DFT results

At the DFT-PBE level, ordered Zr$_{0.5}$Ti$_{0.5}$Ge (Pmma) (+1.5% shear strain between [010] and [001]) shows an average DOS within approximately ±0.2 eV of the Fermi level of 0.487 states/eV per atom, a ΔE vs. the undeformed cell of 0.368 meV atom⁻¹ and a τ$_{shear}$ of 0.405 GPa.

At the MACE-MPA-0 (machine-learned potential) level, HfGeSiO6 (P2) shows a frequency of the lowest Γ-point optical mode (negative values denote imaginary frequencies) of -73.78 1/cm.

According to MACE-MPA-0 (machine-learned potential), AsTaTe4 (Cmmm) (at 0.5 GPa) has an atomic volume of 30.1 Å3/atom.

At the DFT-PBE level, C$_6$Si$_5$Sn (P3m1) shows a calculated lowest direct bandgap of 2.389 eV.

At the PET-MAD-S 1.6 (machine-learned potential) level, ordered Hf$_{0.5}$Ti$_{0.5}$N (Pmmn) (-3% biaxial strain in the (001) plane) shows a frequency of the lowest Γ-point optical mode (negative values denote imaginary frequencies) of 115.0 1/cm.

At the PET-OMAD-S (machine-learned potential) level, Cd2SSe (Cm) (Cm order with 50% unlike pairs) shows an energy relative to the Cm ordering with 44% unlike pairs of -0.951 meV atom⁻¹.

At the DFT (LDA) level, S$_2$Se$_2$TeZn$_5$ (I$\bar{4}$m2) shows a frequency of the lowest Γ-point optical mode (negative values denote imaginary frequencies) of 51.39 1/cm.

At the DFT-PBEsol level, wurtzite MgTe (P6$_3$mc) (remark: without LO-TO splitting) shows a highest Γ-point phonon frequency of 262 1/cm.

At the DFT-PBEsol level, NZr (P6$_3$/mmc) (+1.6% biaxial strain in the (0001) plane, other dimensions held) shows an average DOS within approximately ±0.2 eV of the Fermi level of 0.263 states/eV per atom, a ΔE vs. the undeformed cell of 11.60 meV atom⁻¹ and an average in-plane stress (tensile positive) of 9.857 GPa.

According to BLYP, Al$_2$NiTi (I4/mmm) has a net magnetization of 0.29 μB per atom.

At the GFN1-xTB (tight binding) level, Ni$_3$PdSi$_4$ (Pm) (+1% uniaxial strain along [001]) (remark: doubtful: it relaxed to a cell whose proportions differ from the given one's by over 8%) shows an atomic volume of 14.4 Å3/atom.

At the DFT-PBEsol level, Hf3Co4Ni2Si6 (Fmmm) shows an average DOS within approximately ±0.4 eV of the Fermi level of 0.578 states/eV per atom and an energy relative to the ordered F222 structure of -9.074 meV atom⁻¹.

At the DFT-PBE level, C$_2$NbSi (P6$_3$mc) (remark: doubtful: it includes the strain energy of another functional's geometry) shows a ΔE$_f$ of 0.11 eV per atom.

According to DFT-PBEsol, CuAu-I-type MnPt (+1% biaxial strain in the (110) plane) (remark: not the ground state) has an atomic volume of 14.6 Å3/atom. Experiment gives unstrained MnPt (P4/mmm) a volume of 13.79 Å³/atom (diffraction).

According to rigid-ion Morse (force field), Li4ZrTiSi2O10 (P4mm) (-1.2% biaxial strain in the (001) plane) (remark: doubtful: it relaxed to a cell whose proportions differ from the given one's by over 8%) has a ΔE vs. the undeformed cell of 3.250 meV atom⁻¹ and an average in-plane stress (tensile positive) of -4.244 GPa.

At the r2SCAN0 level, AlBN$_2$ (P$\bar{6}$m2) shows a calculated band-gap energy of 4.67 eV.

At the PBE+D3(BJ) level, HfSnS2Se2 (P3m1) shows an a of 3.706 Å, a unit-cell parameter c of 11.89 Å, a crystal density of 6.095 g/cm3, a nearest-neighbor distance averaged over all atoms of 2.610 Å, a d$_{min}$(S–first shell) of 2.546 Å and a distance from sulfur to the furthest atom in its first coordination sphere of 2.598 Å.

According to DFT-PBE, thortveitite (O$_7$Sc$_2$Si$_2$) (C2/m) has a directionally averaged hole effective mass (harmonic mean) of 3.296 m0.

According to DFT-PBEsol, ordered ZnSe$_{0.5}$Te$_{0.5}$ (R3m) (+0.5% biaxial strain in the (0001) plane) has an a of 4.166 Å, a unit-cell parameter c of 20.22 Å, a crystal density of 5.530 g/cm3, a nearest-neighbor distance averaged over all atoms of 2.494 Å, a d$_{min}$(Te–first shell) of 2.587 Å and a distance from tellurium to the furthest atom in its first coordination sphere of 2.626 Å.

According to LAK, BaCo$_3$O$_6$Sr$_2$ (C2) has a net magnetization of 0.75 μB per atom.

According to HSE06@PBE, NbO$_5$Ta (P2/m) (+2.25% biaxial strain in the (001) plane, other dimensions held) has a calculated lowest direct bandgap of 4.439 eV.

At the HSE06@PBE level, a 2D form of GeSe (+2.25% uniaxial strain along a shortest lattice vector, other dimensions held) shows a calculated lowest direct bandgap of 1.342 eV.

At the GFN1-xTB (tight binding) level, S$_8$TaW$_3$ (Cm) shows an atomic volume of 16.6 Å3/atom.

According to DFT-PBEsol, a 2D form of HfO$_3$TeZr (remark: doubtful) has an ionization potential of 5.19 eV.